Calculations on Al4P2AsSb (#111) (ε_[110] = -3.6%, uniaxial) with r2SCAN yield a volume of 22.7 Å³ per atom.
With MEAM (force field), we obtain for aluminum nitride (ε_[11-20] = +2%, uniaxial) a volume of 10.5 Å³ per atom. In the lab, unstrained AlN (P63mc) shows a volume of 10.43 Å³/atom (diffraction).
With r²SCAN+SOC, we obtain for Pt2Si (P-62m) (-4.5% biaxial strain in the (0001) plane) a volume of 14.4 Å³ per atom. When unstrained Pt2Si (I4/mmm) is measured, the volume is 15.49 Å³/atom (diffraction).
With LDA, we obtain for ε-iron monosilicide (at a pressure of 6 GPa) a volume of 10.3 Å³ per atom.
Calculations on NaAlCrO4 (#198) with PBE+U yield a volume of 16.1 Å³ per atom.
With LDA, we obtain for B3P2As (I-4m2) a volume of 12.0 Å³ per atom.
With r2SCAN, we obtain for ThPt2Si2 (#139) ((100)-plane biaxial strain: -3.6%) a volume of 17.3 Å³ per atom.
With PBE, we obtain for Ti3Mn3Sn2 (#187) a volume of 16.0 Å³ per atom.
With PBE, we obtain for NbSi (Cmmm) a volume of 16.0 Å³ per atom.
With LDA, we obtain for h-boron nitride (ε_[1-100] = -2.4%, uniaxial) a volume of 8.6 Å³ per atom. As measured, unstrained BN (P63/mmc) has a volume of 9.04 Å³/atom (diffraction).
Calculations on MnZnS2 (#164) with PBEsol (remark: not the ground state) yield a volume of 16.2 Å³ per atom.
With SevenNet-0+D3(BJ) (machine-learned potential), we obtain for zinc-blende magnesium oxide a volume of 12.0 Å³ per atom. When MgO (Fm-3m) is measured, the volume is 9.33 Å³/atom (298 K, diffraction).
With PET-OMat-S (machine-learned potential), we obtain for SnGe3O8 (#148) a volume of 9.6 Å³ per atom.
With vdW-DF, we obtain for Ga2NAs (#156) a volume of 18.7 Å³ per atom.
Calculations on CdHgSSe (#160) (ε_[0001] = +2.4%, uniaxial) with PBEsol yield a volume of 27.1 Å³ per atom.
With PBEsol, we obtain for ZnSnO3 (R32) a volume of 11.4 Å³ per atom.
With r2SCAN, we obtain for TaNiSi2 (#139) a volume of 13.4 Å³ per atom.
With LDA, we obtain for Hf4Ta3 (#44) a volume of 19.2 Å³ per atom.
With MACE-MPA-0 (machine-learned potential), we obtain for InGaAl2O6 (#8) a volume of 11.2 Å³ per atom.
Calculations on NdAuAl4Ge2 (R-3m) (-1% biaxial strain in the (10-10) plane) with PBE yield a volume of 20.6 Å³ per atom.
With rSCAN, we obtain for rhombohedral cesium germanium chloride (#160) (ε_[1-100] = +0.75%, uniaxial) a volume of 31.8 Å³ per atom.
Calculations on NbW2TiSe8 (#25) with r²SCAN+rVV10 yield a volume of 21.5 Å³ per atom.
With PBE, we obtain for NbZr3Si4 (#47) a volume of 17.6 Å³ per atom.
With PET-MAD-S 1.6 (machine-learned potential), we obtain for Hf2Ti3N5 (#166) ((0001)-plane biaxial strain: +2%) a volume of 10.7 Å³ per atom.
Calculations on W2MoO9 (Cmmm) (-2% biaxial strain in the (001) plane) with PBEsol yield a volume of 14.5 Å³ per atom.
Calculations on Sn5MgO6 (#99) (at a pressure of 6 GPa) with r²SCAN+D3(BJ) yield a volume of 15.2 Å³ per atom.
With AM05, we obtain for InAl2P3 (#156) (ε_[1-100] = -1%, uniaxial) a volume of 22.1 Å³ per atom.
Calculations on Sc2Ni17C3 (#166) with PBE yield a volume of 11.3 Å³ per atom.
With PET-OMat-S (machine-learned potential), we obtain for Cu4CdZnSn2S8 (P-42m) a volume of 21.0 Å³ per atom.
With PBE, we obtain for TaNb4N5 (#166) (at a pressure of 12 GPa) a volume of 10.4 Å³ per atom.
Calculations on D03 Fe3Ga with MACE-MPA-0 (machine-learned potential) yield a volume of 12.3 Å³ per atom. Measurements on Fe3Ga (Pm-3m) find a volume of 12.45 Å³/atom (diffraction).
Calculations on calcite-type GaBO3 (R-3c) with PET-MAD-S 1.6 (machine-learned potential) yield a volume of 8.6 Å³ per atom. In experiments on GaBO3 (R-3c), the volume is 8.53 Å³/atom (100 K, diffraction).